Simulation summary

compound; symmetry; case; expt.; method; remark; result
Co-Ru-Ni compound CoRu3Ni4; P4/mmm; -; -; MACE-MPA-0 (machine-learned potential); -; bulk elastic modulus 246 GPa
lutetium gold oxide Lu2AuO2; I4/mmm; -; -; r²SCAN; -; "density of states within about 0.2 eV of the Fermi energy 0.158 states/eV per atom; isotropically averaged Drude plasma energy 4.519 eV; ab-plane unscreened plasma frequency 5.522 eV; c-axis Drude plasma frequency 0.524 eV; direction-averaged ρλ 22.05 10⁻¹⁶ Ω m²; ρλ figure of merit for basal-plane transport 14.76 10⁻¹⁶ Ω m²"
beryllium mercury telluride BeHg3Te4; I-42m; -; -; MS0; -; enthalpy of formation -0.3 eV/atom
barium strontium aluminum oxide BaSr2AlO; P4/mmm; -; -; SevenNet-0 (machine-learned potential); -; volume per atom 30 Å^3/atom
barium nickel phosphide BaNi2P2; I4/mmm; +3.6% (001) biaxial strain; -; PBEsol+SOC; -; density of states within about 0.2 eV of the Fermi energy 0.698 states/eV per atom
Ag4S3O3; P1; -; -; HSE; -; calculated bandgap 0.9 eV
ZnSr3N2O; P4/mmm; -; -; r2SCANh; -; calculated direct band gap 1.940 eV
NaCl; P63/mmc; -; NaCl (Fm-3m): volume = 22.43 Å³/atom (diffraction); GGA-PBEsol; -; volume per atom 27 Å^3/atom
barium iridium rhodium oxide BaIrRhO6; P312; -; -; HSE; -; "second-order elastic constant C44 28.62 GPa; polycrystalline Poisson's ratio ν (Hill average) 0.333; polycrystalline longitudinal sound velocity 4.700 km/s; aggregate shear-wave velocity VS 2.352 km/s; elastic Debye temperature θD 320.0 K"
Ba-Al-Au-Zn compound BaAlAu2Zn; I-4m2; -; -; optB86b-vdW; -; density of states within about 0.2 eV of the Fermi energy 0.524 states/eV per atom
hexagonal La2O3; -; [11-20] axis strained uniaxially by -3%; unstrained La2O3 (P-3m1): highest zone-centre phonon = 408 cm⁻¹ (single crystal, Raman spectroscopy); GGA-PBEsol; without LO-TO splitting; highest-frequency Γ mode without LO–TO splitting 441 1/cm
beryllium cadmium selenide Be3CdSe4; P-43m; -; -; GW (G0W0 from r2SCAN); -; calculated bandgap 3.9 eV
Bi2Sb2SSeTe4; Cm; [001] axis strained uniaxially by +2%; -; HSE06+D3(BJ); -; calculated direct band gap 0.704 eV
beryllium zinc cadmium telluride BeZnCdTe3; Cc; -; -; GGA-PBEsol; -; bulk elastic modulus 50 GPa
Mg3HgTeSe3; Amm2; -; -; LDA; -; volume per atom 27 Å^3/atom
AcMgGeBr; R-3m; at 1.5 GPa; -; rVV10; -; volume per atom 30 Å^3/atom